First-principles data

At the HSE06 hybrid DFT level, ScYTe (space group P4/nmm) shows a computed VBM–CBM gap of 0.00 eV.
At the r²SCAN+SOC level, Al<sub>2</sub>CuMo<sub>5</sub> (space group P-4m2) shows a V/N of 14.9 A^3/atom.
According to HSE06 hybrid DFT, BiInNa<sub>2</sub> (space group Cmcm) has a V/N of 29.6 A^3/atom.
At the DFT (PBEsol) level, Fr4SeS5 (space group Cm) shows a v<sub>L</sub> (polycrystal) of 2.008 km/s, a speed of sound (shear waves, polycrystal) of 1.117 km/s and a θ<sub>D</sub>^el of 113.3 K.
At the LAK level, Ga2SbSe4 (space group I4/m) shows a DOS within ~0.4 eV of E<sub>F</sub> of 0.377 states/eV per atom.
According to r²SCAN+D3(BJ), RhAlBr6 (space group C2) has a V/N of 26.6 A^3/atom.
At the MS-PBEl level, GaNbN<sub>2</sub> (space group P3m1) shows a formation energy of -0.32 eV atom⁻¹.
At the rVV10 level, TlMgI<sub>3</sub> (space group P2<sub>1</sub>/m) shows a V/N of 37.5 A^3/atom.
At the r2SCAN meta-GGA level, Ca2Pd3Au (space group R-3m) shows a phonon-limited basal-plane resistivity at room temperature of 14.71 μΩ-cm, a ρ<sub>ph</sub>(300 K) along c of 9.321 μΩ-cm, an electron-phonon mass enhancement parameter λ of 0.177 and an electronic MFP λ<sub>e</sub> (T = 300 K) of 14.34 nm.
At the DFT (PBEsol) level, NbTa<sub>2</sub>TiC<sub>4</sub> (space group Pmm2) (remark: without LO-TO splitting) shows an ω<sub>max</sub>(Γ) of 669 1/cm.
According to optB88-vdW, MgY2Rh (space group P4/mmm) has a DOS within ~0.2 eV of E<sub>F</sub> of 0.837 states/eV per atom.
According to HSE06 hybrid DFT, AgPbP (space group R3m) has a V/N of 29.8 A^3/atom.
At the DFT-LDA level, AgAuAl2O4 (space group P-6m2) (+3% uniaxial strain along [0001]) shows a computed E<sub>g</sub>^dir of 1.760 eV.
According to DFT (PBEsol), IrRuBaAs<sub>2</sub> (space group I-4m2) has a V/N of 20.9 A^3/atom.
According to HSE06 hybrid DFT, BaS2 (space group Immm) has a computed VBM–CBM gap of 2.10 eV. Experiment gives BaS2 (C2/c) a band gap of 2.72 eV (nanostructure, diffuse reflectance).
According to DFT (PBEsol), InAgAu<sub>2</sub>Pd (space group P3m1) (remark: without LO-TO splitting) has an ω<sub>max</sub>(Γ) of 176 1/cm.
According to r2SCAN meta-GGA, AgNa<sub>2</sub>AsTe<sub>4</sub> (space group I-4) (remark: without LO-TO splitting) has an ω<sub>max</sub>(Γ) of 220 1/cm.
At the DFT (PBEsol) level, Al<sub>3</sub>GaSb<sub>4</sub> (space group I-42m) shows a G<sub>H</sub> of 29.30 GPa, an E<sub>Hill</sub> of 74.29 GPa, a stiffness matrix element C11 of 80.47 GPa, a stiffness matrix element C12 of 39.73 GPa and a stiffness matrix element C13 of 39.68 GPa.
According to HSE06 hybrid DFT, Rh<sub>9</sub>Ta<sub>2</sub>Zr (space group P-3m1) (-1% axial strain in the [11-20] direction) has a DOS within ~0.4 eV of E<sub>F</sub> of 0.406 states/eV per atom, an E<sub>strained</sub> − E<sub>unstrained</sub> of 1.985 meV/atom and a uniaxial tensile stress (negative in compression) of -4.453 GPa.
At the MACE-MPA-0 (machine-learned potential) level, Au5Pt3 (space group P4/mmm) shows a G<sub>H</sub> of 34.28 GPa, an E<sub>Hill</sub> of 96.17 GPa, a stiffness matrix element C11 of 227.3 GPa, a stiffness matrix element C12 of 116.8 GPa, a stiffness matrix element C13 of 151.1 GPa and a stiffness matrix element C33 of 192.2 GPa.
At the rev-vdW-DF2 level, 2H-tantalum diselenide (+1.6% axial strain in the [1-100] direction) shows a computed VBM–CBM gap of 0.00 eV. In experiments on unstrained TaSe2 (P63/mmc), the band gap is 0 eV (a metal, no gap).
At the HSE06 hybrid DFT level, Ga<sub>2</sub>AgZr (space group P4/mmm) (biaxial ε<sub>∥</sub> = -1.5%, (001) plane) shows a computed VBM–CBM gap of 0.00 eV.
At the DFT (PBEsol) level, lead diselenide (PbSe<sub>2</sub>) (space group I4/mcm) shows a G<sub>H</sub> of 21.19 GPa, an E<sub>Hill</sub> of 56.21 GPa, a stiffness matrix element C11 of 75.38 GPa, a stiffness matrix element C12 of 56.66 GPa, a stiffness matrix element C13 of 39.62 GPa and a stiffness matrix element C33 of 68.80 GPa.
According to r²SCAN+D3(BJ), RbAuS (space group Cmcm) has a V/N of 29.0 A^3/atom. Experiment gives RbAuS (Cmcm) a volume of 29.63 Å³/atom (diffraction).
According to r2SCAN meta-GGA, GaInAs<sub>2</sub> (space group R3m) (remark: without LO-TO splitting) has an ω<sub>max</sub>(Γ) of 261 1/cm.
At the HSE06 hybrid DFT level, CuAgMnSbS4 (space group I-4) (remark: doubtful: the cell and its end members may not have kept one structure) shows a mixing enthalpy with respect to I-42m Cu<sub>2</sub>MnSbS<sub>4</sub> and I-42m Ag<sub>2</sub>MnSbS<sub>4</sub> of 0.714 meV/atom.
According to SevenNet-l3i5 (machine-learned potential), Al<sub>2</sub>CoLaZn (space group P4/mmm) (remark: without LO-TO splitting) has an ω<sub>max</sub>(Γ) of 498 1/cm.
At the DFT (PBEsol) level, Hf3InN4 (space group Pm-3m) shows a formation energy of -1.31 eV atom⁻¹.
According to SevenNet-l3i5 (machine-learned potential), In5N2PSbAs (space group Cm) has a V/N of 23.5 A^3/atom.
At the rVV10 level, Pt<sub>2</sub>SOTe<sub>2</sub> (space group Cm) shows a V/N of 19.7 A^3/atom.
At the DFT (PBEsol) level, Pt2CuGa (space group P4/mmm) shows a V/N of 13.8 A^3/atom.
At the HSE06 hybrid DFT level, Sn<sub>3</sub>Ge<sub>2</sub> (space group Imm2) (pressurized to 0.5 GPa) shows a computed VBM–CBM gap of 0.00 eV.